| Crystal | Space group | System | experiment | Theory | Remark | Work function φ [eV] |
|---|---|---|---|---|---|---|
| trigonal InPN$_{2}$ | P3m1, trigonal | two-dimensional crystal, number of layers: 4 | - | DFT-LDA | doubtful | 4.5 |
| TiCoNiSi6 | I4mm | (100) surface, 7.3 Å film | - | GGA-PBE | - | 4.7 |
| 2H graphite (C) | - | two-dimensional crystal, number of layers: 2 | C (P63/mmc): work function 4.8 eV (film, 7 layers, Kelvin probe force microscopy in ultra-high vacuum) | rev-vdW-DF2 | doubtful | 4.4 |
| PdNiBi2 | P-3m1 | (11-20) surface, 4.2 Å film | - | GGA-PBEsol | - | 3.9 |
| monoclinic Pd$_{2}$PtCo$_{3}$O$_{6}$ | C2/m, monoclinic | (100) facet, 6.3 Å thick layer | - | optB88-vdW | - | 5.5 |
| rutile-type WO$_{2}$ | - | (100) facet, 5.0 Å thick layer | WO2 (P21/c): work function 4.95 eV | GGA-PBEsol | - | 6.3 |
| orthorhombic Ag$_{2}$SnTe$_{3}$ | Imm2, orthorhombic | (100) facet, 6.8 Å thick layer | - | GGA-PBEsol | - | 5.0 |
| fluorite-type CoSi$_{2}$ | Fm$\bar{3}$m, cubic | (111) facet, 18.6 Å thick layer | CoSi2 (Fm-3m): work function 4.4 eV (approximate mid-value of reported values) | r²SCAN | - | 5.2 |
| Ru2GaP | P21 | (001) surface, 9.7 Å film | - | GGA-PBEsol | - | 4.7 |
| 1T-PtTe$_{2}$ | - | (10$\bar{1}$0) facet, 7.0 Å thick layer | PtTe2 (1T, P-3m1): work function 4.65 eV (single crystal, (001) face, ultraviolet photoelectron spectroscopy) | GGA-PBEsol | - | 4.8 |
| SrAl$_{4}$ | - | (100) slab, around 9 Å in thickness | - | PBE+D4 | - | 3.9 |
| orthorhombic NiSi | Pnma, orthorhombic | (001) facet, 8.2 Å thick layer | NiSi (Pnma): work function 4.7 eV | DFT-LDA | - | 4.6 |
| MnP-type PdGe | Pnma | (100) surface, 11.4 Å film | - | r²SCAN | - | 4.7 |
| ScN | - | (001) slab, around 11 Å in thickness | - | DFT-LDA | - | 4.0 |
| rhombohedral GeSb$_{2}$Se$_{4}$ | R$\bar{3}$m, rhombohedral | (10$\bar{1}$1) facet, 10.6 Å thick layer | - | GGA-PBE | - | 4.9 |
| RuO$_{2}$ | - | (100) slab, ~11 Å thick, outermost O replaced by Se | - | RPBE | - | 4.9 |
| orthorhombic WP$_{2}$ | Cmc2$_{1}$, orthorhombic | (010) facet, 5.6 Å thick layer | - | r²SCAN | - | 5.1 |
| MoP | P-6m2 | (11-20) surface, 11.2 Å film | - | GGA-PBEsol | - | 4.6 |
| orthorhombic TiNbSi$_{4}$ | F222, orthorhombic | (110) facet, 4.2 Å thick layer | - | r2SCAN+rVV10 | - | 4.1 |
| B2 YIr | Pm$\bar{3}$m, cubic | (110) facet, 14.3 Å thick layer | - | GGA-PBEsol | - | 3.8 |
| orthorhombic HfPtSi | Pnma, orthorhombic | (010) facet, 5.9 Å thick layer | - | rev-vdW-DF2 | - | 4.8 |
| NiRu | P4/mmm | (110) surface, 5.4 Å film | - | r²SCAN | - | 4.8 |
| L12 TaCo$_{3}$ | - | (111) facet, 4.1 Å thick layer | - | GGA-PBEsol | - | 4.9 |
| δ-AuSn | P63/mmc | (10-10) surface, 11.5 Å film | - | GGA-PBE | - | 4.3 |